Computed values

compound & space group & system & functional & remark & result & measured \\
\hline
(010) monoclinic Zr$_2$RhAu$_6$ surface & No. 12 & 3.8 Å thick film & hybrid DFT (HSE06) & - & DOS within ~0.2 eV of E$_F$ 0.292 states/eV per atom & - \\
tetragonal Mo$_5$Al$_3$ & No. 140 & - & PET-MAD-S 1.6 (machine-learned potential) & - & minimum optical phonon frequency ω$_{min}$ at the Γ point (imaginary modes negative) 99.23 1/cm & - \\
(0001) rhombohedral Au$_2$Cu$_3$ surface & No. 166 & 3.6 Å thick film & DFT (PBEsol) & doubtful: the k-mesh, or the interpolation on it, may be too coarse & WF 5.2 eV & - \\
Cs2HgSnTe4 (100) surface & #121 & 13.5 Å film & PET-OMat-S (machine-learned potential) & - & surface energy σ 0.1 J/m² & - \\
TaReSi & P-62m & (10-10) surface, 5.9 Å film & hybrid DFT (HSE06) & doubtful: it includes the strain energy of another functional's geometry & surface energy σ 2.9 J/m² & - \\
IrZn8 & I4/mmm & (100) surface, 8.1 Å film & HISS & doubtful: it includes the strain energy of another functional's geometry & surface energy σ 1.0 J/m² & - \\
(010) orthorhombic Ru$_4$Ni surface & No. 71 & 7.4 Å thick film & r2SCAN+rVV10 & - & computed VBM–CBM gap 0.0 eV & - \\
1T-NbTe$_2$ & - & lead replacing niobium, dopant: Pb, 25% & rVV10 & - & DOS within ~0.4 eV of E$_F$ 0.572 states/eV per atom & - \\
(11$\bar{2}$0) trigonal CaAg$_2$Se$_2$ surface & No. 164 & 4.3 Å thick film & mBEEF & - & electron affinity χ 3.5 eV & - \\
(100) tetragonal AgZn$_2$AlSe$_4$ surface & No. 121 & 8.6 Å thick film & r2SCAN+SOC & doubtful: it includes the strain energy of another functional's geometry & surface energy σ 0.7 J/m² & - \\
trigonal Nb$_6$FeSn$_2$ & No. 157 & neutral tin on the niobium site (14-fold site), calculated in a cell of 27 atoms & DFT (r2SCAN) & - & DOS within ~0.4 eV of E$_F$ 0.680 states/eV per atom & - \\
monoclinic CrAlSe$_3$ & No. 11 & - & revTPSS & - & computed VBM–CBM gap 1.0 eV & - \\
monoclinic Hf$_4$S$_3$Se$_3$Te$_2$ & No. 8 & phosphorus replacing selenium (site 2 of 3), substituted fraction x = 1/6 & rVV10 & - & DOS within ~0.4 eV of E$_F$ 0.200 states/eV per atom & - \\
Sn2Ge2BSi7 & P1 & close pair & PET-OMat-S (machine-learned potential) & - & pair association energy (negative favors association) 0.574 eV & - \\
(100) tetragonal FeIr$_2$Rh surface & No. 119 & 5.6 Å thick film & BEEF-vdW & doubtful: it includes the strain energy of another functional's geometry & surface energy σ 2.6 J/m² & - \\
(11$\bar{2}$0) rhombohedral SrMgPd$_4$Sn$_2$ surface & No. 166 & 6.8 Å thick film & rev-vdW-DF2 & - & WF 4.0 eV & - \\
tetragonal SiC & No. 136 & - & DFT (r2SCAN) & - & elastic constant C$_{33}$ 551.5 GPa; elastic constant C$_{44}$ 163.1 GPa; isotropic Poisson ratio (VRH) 0.198; theoretical Vickers hardness (H$_v$, empirical model) 24.27 GPa; longitudinal sound speed in the polycrystalline material 11.74 km s⁻¹; speed of sound (shear waves, polycrystal) 7.204 km s⁻¹ & SiC (phase not stated): Poisson's ratio 0.16 (ceramic, hot-pressed), Knoop hardness 2500 kgf/mm² (100 g load, average), longitudinal speed of sound 11400 m/s, or 11.4 km/s, transverse speed of sound 7.3 km/s \\
Au3Cu & C2/m & Pt substituting for Au (site 2 of 3), 1 in 24 & hybrid DFT (HSE06) & - & DOS within ~0.4 eV of E$_F$ 0.232 states/eV per atom & - \\
orthorhombic LaRu$_2$AlO$_6$ & No. 31 & hafnium replacing lanthanum, substituted fraction x = 1/4 & DFT (PBEsol) & - & a-axis length 7.542 angstrom; unit-cell parameter b 5.517 angstrom; lattice parameter c 5.120 angstrom; average distance from the dopant site to its 8 nearest neighbors 2.293 angstrom; per-atom volume change ΔV/V$_0$ -1.147 % & - \\
TiMn2Pt & P4/mmm & Mo substituting for Ti, 1 in 8 & r2SCAN+rVV10 & - & DOS within ~0.4 eV of E$_F$ 0.909 states/eV per atom; degree of spin polarisation around E$_F$ 3.82 %; net spin magnetisation per cell 2.013 μB; maximum atom-resolved spin moment 3.737 μB & - \\
As2O3 & - & neutral O vacancy (site 1 of 3) in a sheet, 20-atom cell, O-rich & DFT (r2SCAN) & - & formation energy 3.0 eV & - \\
pyrite-type PdAs$_2$ & - & - & DFT (r2SCAN) & - & volume 18 Å³/atom & volume 17.87 Å³/atom (diffraction) \\
cubic Co$_{11}$Si$_5$ & No. 221 & - & PBEsol+DMFT & - & largest persistent d-electron local moment in the paramagnet 1.494 μB; maximum instantaneous local moment of a d shell 1.785 μB; quasiparticle mass enhancement 4.244 & - \\
cubic MgZrPdZn & No. 216 & - & DFT (PBEsol) & - & minimum optical phonon frequency ω$_{min}$ at the Γ point (imaginary modes negative) 107.2 1/cm & - \\